Calculated properties

Crystal & Symmetry & System & Theory & Result & expt. \\
\hline
Ge1 Ni6 Si1 & P4/mmm & biaxially strained by -3.6% in the (001) plane & GGA-PBEsol & cell volume per atom 10.3 Å^3/atom & - \\
Cd2SeTe & P-4m2 & - & HSE & calculated Eg 1.31 eV & - \\
Mo1 Se8 W3 & P-6m2 & - & GFN1-xTB (tight binding) & calculated Eg 1.10 eV & - \\
Ba1 O3 Pb1 Pd1 & Imm2 & at 2.5 GPa & GGA-PBEsol & cell volume per atom 16.0 Å^3/atom & - \\
Ge2 Nb1 Ni1 Si2 & C2 & - & PET-OMat-S (machine-learned potential) & formation energy -0.03 eV atom⁻¹ & - \\
Al2 C1 O1 & P-6m2 & at 3 GPa & LDA & orientationally averaged electronic relative permittivity εr,∞ 5.232; n_avg (long-wavelength limit, mean over directions) 2.287; min. optical phonon freq. at Γ (imag. as negative) 315.9 cm^-1 & Al2 C1 O1 (hexagonal, P63mc) at ambient pressure: refractive index = 2.11 (at 589 nm, in the basal plane) \\
Ca3 Ge1 P1 & Pm-3m & - & SevenNet-0 (machine-learned potential) & cell volume per atom 31.2 Å^3/atom & - \\
Bi2 Ge1 Sb2 Te7 & P-3m1 & - & LDA & min. optical phonon freq. at Γ (imag. as negative) 18.76 cm^-1 & - \\
Ba3 Sn2 & P43212 & uniaxial strain ∥ [001]: +0.5% & r²SCAN & energy difference ΔE with respect to the unstrained lattice 0.095 meV atom⁻¹; uniaxial stress (+ tensile, − compressive) 0.219 GPa & - \\
Al1 B1 P2 & C2/m & - & GGA-PBE & unit cell dimension a 10.85 angstrom; b-axis lattice constant 3.273 angstrom; c lattice constant 7.234 angstrom; calculated density 2.807 g/cm^3; mean nearest-neighbour distance 2.008 angstrom; β (conventional cell) 113.3 deg & - \\
BiIn3O6 & R3 & -1% biaxial strain in the (0001) plane & LDA & electron band mass 0.76 m₀ & - \\
Ge1 N8 Si5 & Pm & biaxially strained by +1.5% in the (001) plane, cell otherwise fixed & HSE06@PBE & calculated direct band gap 5.341 eV & - \\
Ga6P4SbAs & Cm & - & GFN1-xTB (tight binding) & min. optical phonon freq. at Γ (imag. as negative) 55.49 cm^-1 & - \\
Bi1 In1 & Fm-3m & - & LDA & DOS within ~0.2 eV of EF 0.620 states/eV per atom; Fermi velocity averaged over the Fermi surface 11.25 10⁵ m/s & - \\
CsCl-type ScRu & - & - & GGA-PBE & DOS within ~0.2 eV of EF 0.965 states/eV per atom; Fermi velocity averaged over the Fermi surface 4.976 10⁵ m/s; Voigt–Reuss–Hill shear modulus 54.71 GPa; E_Hill 145.5 GPa; C11 242.3 GPa; C12 92.59 GPa & Young's modulus = 155 GPa (B2) \\
cubic perovskite MgTiO3 & - & - & MACE-MPA-0 (machine-learned potential) & cell volume per atom 11.4 Å^3/atom & MgTiO3 (R-3): volume = 10.25 Å³/atom (diffraction) \\